Simulation summary

Cd2AuInSe2S2 (Cm) by G0W0 from r2SCAN (with r2SCAN's spin-orbit coupling added) -> calculated G0W0+SOC direct band gap 0.71 eV, calculated difference between the direct and fundamental band gaps (G0W0+SOC) 0.04 eV
Cu2 In2 Mg1 S5 (C222) by DFT-r2SCAN -> B0 70 GPa
Pt3 Ta1 (P21/m), (201) surface by DFT-r2SCAN -> vacuum work function 5.1 eV
Na2WO4 (Fd-3m) by r2SCAN0 -> atomic volume 13 Å^3/atom; vs observed: volume = 13.59 Å³/atom (298 K, diffraction)
indium antimonide-IV (Cmcm), (001) surface by r2SCAN+rVV10 -> vacuum work function 4.6 eV; vs observed: InSb (zinc blende, F-43m): work function = 4.77 eV
Li1 Ni4 O5 (I4/m) by DFT-r2SCAN -> largest atomic magnetic moment 1.49 Bohr magnetons, saturation magnetisation μ_0M_s 0.00 T, magnitude of the spin polarisation P at the Fermi energy 0.00 %, magnetic energy difference ΔE = E_other − EFM (lowest-energy other order) -42 meV per magnetic atom
N8 Ti7 W1 (Fm-3m) by DFT-r2SCAN -> shear modulus 187 GPa, modulus of elasticity 467 GPa
LaMg3Rh (P21/m), (001) surface by DFT-r2SCAN -> vacuum work function 3.7 eV
As1 Hf1 Zr1 (Pnnm) by DFT-r2SCAN -> shear modulus 73 GPa, modulus of elasticity 187 GPa
Ca1 Cu2 Pt3 (P6/mmm) by DFT-r2SCAN -> net magnetic moment μ 0.0 μB/atom
BiSbTe3 (R3m), scheme: MBD-FI, parts: layers by HSE06 without dispersion (on r2SCAN+rVV10's structures) -> HSE06 exfoliation energy without dispersion correction 1.5 meV/Å²
Pd1 Pt7 (Fm-3m) by DFT-r2SCAN -> net magnetic moment μ 0.0 μB/atom
Ba3 N1 Tl1 (C2/m), (010) surface by DFT-r2SCAN -> vacuum work function 2.7 eV
Ag8 F28 Sc4 V1 Zn3 (P-1) by DFT-HSE06 -> calculated minimum direct energy gap 0.33 eV
Cu24 Ru1 S32 Sn3 W4 (I-42m) by DFT-r2SCAN -> net magnetic moment μ 0.0 μB/atom
Cu2 Te3 Y1 (C2/m) by r2SCAN+rVV10 -> elongation of the crystal's equilibrium form 1.39, equilibrium morphology flatness 1.16, Wulff area fraction of the main facet family 23 %, area-weighted mean surface energy from the Wulff construction 0.433 J m⁻², E_f of a 5 nm nanoparticle -0.590 eV/atom, Wulff crystal sphericity 0.89
Ba1 Ir1 K1 (P-3m1) by DFT-r2SCAN -> net magnetic moment μ 0.0 μB/atom
bismuth oxyselenide (Bi2O2Se) (I4/mmm), (001) surface by r2SCAN+rVV10 (remark: may be polar) -> specific surface energy 1.7 J m⁻²
MnFe4B2P (I4/mcm) by DFT-r2SCAN -> theoretical density 7.06 g/cm³, decomposition energy ΔEd (compound minus competing phases) 40 meV atom⁻¹, cohesive energy per atom 5.02 eV/atom, DOS(EF) 0.58 per eV per atom
Au1 O1 Ti3 (Pm-3m) by DFT-r2SCAN -> atomic volume 14 Å^3/atom
Bi2 Ca3 Te6 (R-3m) by the study of doping limits (r2SCAN+rVV10, against HSE06's band edges) -> n-type Fermi-level pinning position below the conduction band edge 0.42 eV, p-type pinning energy relative to the VBM 0.22 eV
Br1 Cu1 In2 Se3 (P1) by DFT-r2SCAN -> net magnetic moment μ 0.0 μB/atom
Ba2 Bi1 O6 Sb1 (R-3) by DFT-r2SCAN -> atomic volume 16 Å^3/atom; vs observed: volume = 15.66 Å³/atom (diffraction)
B1 Ba1 S3 (P1) by G0W0 from r2SCAN (with r2SCAN's spin-orbit coupling added) -> calculated G0W0+SOC direct band gap 3.21 eV, calculated difference between the direct and fundamental band gaps (G0W0+SOC) 0.02 eV